SevenNet-l3i5 (machine-learned potential) run on Cd6Sb3As (R-3m) finished: enthalpy of formation = 0.03 eV/atom
PBE run on PdFe (No. 221) finished: volume per atom = 14.2 Å³ per atom
PET-OMAD-S (machine-learned potential) run on beta′-AgZn finished: polycrystalline shear modulus in the Voigt-Reuss-Hill approximation = 25.01 GPa, Young's modulus (Voigt–Reuss–Hill average) = 69.60 GPa, C11 = 113.2 GPa, C12 = 103.9 GPa, C44 = 62.71 GPa, Hill-averaged Poisson ratio = 0.392 [observed: C11 101.9 GPa (ultrasonic pulse-echo data of Matsuo 1980), C44 54.8 GPa (ultrasonic pulse-echo data of Matsuo 1980)]
PBE+D3(BJ) run on GdOBr (No. 129), -2% biaxial strain in the (001) plane finished: magnetization M = 2.33 μ_B/atom
PET-OMat-S (machine-learned potential) run on ZrTi2CrC4 (No. 12) finished: bulk modulus B = 227 GPa
PBEsol run on YInN2 (No. 166) finished: Debye temperature ΘD from the average sound velocity = 483.7 K
PBEsol run on Y2V2O3S3 (No. 115) finished: enthalpy of formation = -1.97 eV/atom
PBEsol run on CaTiO2F2 (No. 160) finished: electron band mass = 4.03 m_e
HSE06+D3(BJ) run on GaAl2As2Bi (P3m1) finished: calculated energy gap = 0.00 eV
PBEsol run on epsilon-Fe3N, +2% biaxial strain in the (11-20) plane finished: near-Fermi-level density of states (DOS, window half-width ≈ 0.2 eV) = 0.865 states/eV per atom, near-EF spin polarization = -39.54 %, largest on-site spin moment = 2.050 Bohr magnetons, mean in-plane normal stress in the tension-positive convention = 6.800 GPa [observed: unstrained Fe3N (P6322): ordered moment 2.2 μB (powder, for Fe, 4.2 K, time-of-flight neutron diffraction)]
PBE+D3(BJ) run on ordered MoS0.25Se0.75Te (No. 156), +1.6% biaxial strain in the (0001) plane finished: volume per atom = 21.9 Å³ per atom
PBE run on RuO2 (P42/mnm) finished: lowest Γ-point phonon frequency excluding acoustic modes (imaginary reported as negative) = 169.1 1/cm
r2SCAN run on AgBr (Fm-3m), on the lattice of AgCl (remark: without LO-TO splitting) finished: highest phonon wavenumber at q = 0 (without LO–TO splitting) = 126 1/cm [observed: unstrained AgBr (Fm-3m): highest zone-centre phonon 79 cm⁻¹ (290 K, far-infrared reflection)]
PET-OMat-S (machine-learned potential) run on Hf2NbCN2 (No. 107) (remark: without LO-TO splitting) finished: highest phonon wavenumber at q = 0 (without LO–TO splitting) = 580 1/cm
PBEsol run on PtPdSe4 (No. 14), -2% biaxial strain in the (010) plane finished: unit-cell parameter a = 5.617 Å, b = 5.895 Å, lattice constant c = 7.652 Å, theoretical density = 8.093 g cm⁻³, avg. NN distance rNN = 2.418 Å, shortest center-to-vertex distance in the Pd coordination polyhedron = 2.434 Å
PBE+D3(BJ) run on Se3Cl2 (No. 14), +1.2% uniaxial strain along [100] finished: calculated energy gap = 1.57 eV
PBEsol run on KLaTiNbO6 (No. 216), on the lattice of KLaZrNbO6 finished: avg. NN distance rNN = 2.196 Å, ⟨dNN⟩ (Ti site, 6-fold coordination) = 2.026 Å
RPBE run on ordered ZnS0.6Te0.4 (No. 139) finished: near-Fermi-level density of states (DOS, window half-width ≈ 0.2 eV) = 0.129 states/eV per atom
rev-vdW-DF2 run on ordered GeS0.6Se1.4 (No. 156) finished: volume per atom = 22.0 Å³ per atom
EAM (force field) run on NiAg (No. 166), +0.5% uniaxial strain along [0001] (remark: without LO-TO splitting) finished: highest phonon wavenumber at q = 0 (without LO–TO splitting) = 221 1/cm
LDA run on ordered Ga1.5Al0.5O3 (No. 146), +1.2% uniaxial strain along [11-20] finished: calculated energy gap = 3.12 eV [observed: Ga1.5Al0.5O3 (alloy, monoclinic beta, C2/m): band gap 5.15 eV (film, XPS energy loss onset)]
PBE+D3(BJ) run on beta-GaSe, at 1 GPa (remark: doubtful) finished: electron band mass = 0.10 m_e [observed: GaSe (hexagonal, P63/mmc) at ambient pressure: electron mass 0.5 m_e (in the basal plane)]
SevenNet-l3i5 (machine-learned potential) run on Hf3Ru2N5 (Immm) finished: enthalpy of formation = -0.91 eV/atom
LDA run on Ti2HgC2 (No. 99), +0.75% uniaxial strain along [110] finished: near-Fermi-level density of states (DOS, window half-width ≈ 0.2 eV) = 0.310 states/eV per atom